Simulation summary

Compound & Symmetry & Case & lab value & Theory & Remark & Result \\
\hline
wurtzite CSi & - & wurtzite input cell & CSi (3-layer polytype, F-43m): highest zone-centre phonon = 795 cm⁻¹ (Raman) & GGA-PBE & without LO-TO splitting & highest optical phonon frequency at Γ 815 cm⁻¹ \\
O$_4$Pb$_2$Sn & P4$_2$/mbc & biaxially strained by -1.2% in the (100) plane & - & GGA-PBE & - & average volume per atom 18.3 Å³ per atom \\